PBE+D4 predicts that Al<sub>3</sub>B<sub>4</sub>N<sub>6</sub>P (Imm2, no. 44) has a DOS near E<sub>F</sub> (about ±0.4 eV) of 0.075 states/eV per atom. r2SCAN+rVV10 predicts that LiCdPtSn (F-43m, no. 216) (remark: doubtful: it includes the strain energy of another functional's geometry) has a formation energy of -0.5 eV/atom. optB88-vdW predicts that C<sub>P</sub> (site 1 of 2) in Pb<sub>2</sub>Ti<sub>2</sub>P<sub>3</sub>F<sub>3</sub> (P2/m, no. 10) (1/9 substitution) (remark: doubtful: it includes the strain energy of another functional's geometry) has a substitutional energy of 1.9 eV. PET-OMat-S (machine-learned potential) gives LiAgSe (P2<sub>1</sub>, no. 4) a Voigt–Reuss–Hill shear modulus of 7.79 GPa, a Young's modulus E in the Hill approximation of 21.73 GPa, a Poisson's ratio from the Hill-averaged bulk and shear moduli of 0.395, a longitudinal acoustic velocity (polycrystalline average) of 2.837 km s⁻¹, a transverse wave speed c<sub>T</sub> in a polycrystalline solid of 1.181 km s⁻¹ and a Debye temperature from elastic constants of 148.5 K. MACE-MPA-0 (machine-learned potential) predicts that neutral O<sub>i</sub> in TiNbC<sub>2</sub> (P4/mmm, no. 123) (32-atom supercell, elemental reference states) has a defect formation enthalpy ΔH<sub>f</sub> of 1.5 eV. MEAM (force field) predicts that MnFeNi (P3m1, no. 156) has a Voigt–Reuss–Hill shear modulus of 55.27 GPa, a Young's modulus E in the Hill approximation of 149.1 GPa, a c<sub>11</sub> of 262.2 GPa, a c<sub>12</sub> of 126.8 GPa, a c<sub>13</sub> of 109.4 GPa and a c<sub>33</sub> of 263.9 GPa. Experiment gives MnFeNi (alloy, Fm-3m) a shear modulus of 76.1 GPa (293 K). PBE+D3(BJ) gives the (001) surface of ZnSnSb2 (P-4m2) (9.4 Å film) (remark: doubtful: it includes the strain energy of another functional's geometry) a surface energy σ of 0.5 J/m2. PBE0@PBE gives a neutral S vacancy (site 4 of 4) in W3MoS8 (Imm2) (24-atom cell) a calculated largest eigenvalue gap in the neighborhood of the Fermi level of 1.426 eV and a calculated ε(lowest unoccupied) − ε(highest occupied) of 1.426 eV. In the lab, Mo0.25W0.75S2 (alloy, P63/mmc) shows a band gap of 2.27 eV (1 layer, 300 K, scanning tunnelling spectroscopy). LDA gives neutral Va<sub>Cu</sub> in Cu<sub>2</sub>O (dicopper oxide) (Pn-3m, no. 224) (oxygen-rich, 24 atoms/cell) (remark: doubtful: it includes the strain energy of another functional's geometry) a defect formation enthalpy ΔH<sub>f</sub> of 0.1 eV. PBEsol gives Ti<sub>4</sub>CdAlC<sub>2</sub>(11-20) surface (P-6m2, no. 187) (d<sub>slab</sub> = 4.6 Å) a DOS near E<sub>F</sub> (about ±0.2 eV) of 0.849 states/eV per atom. PBEsol predicts that neutral C<sub>i</sub> in TaC (tantalum monocarbide) (P6<sub>3</sub>mc, no. 186) (36 atoms per supercell) has a largest displacement of a host atom of 1.550 Å. PET-MAD-S 1.6 (machine-learned potential) gives ordered GaSb<sub>0.75</sub>P<sub>0.25</sub> (P-43m, no. 215) a transverse wave speed c<sub>T</sub> in a polycrystalline solid of 2.478 km s⁻¹ and a Debye temperature from elastic constants of 274.6 K.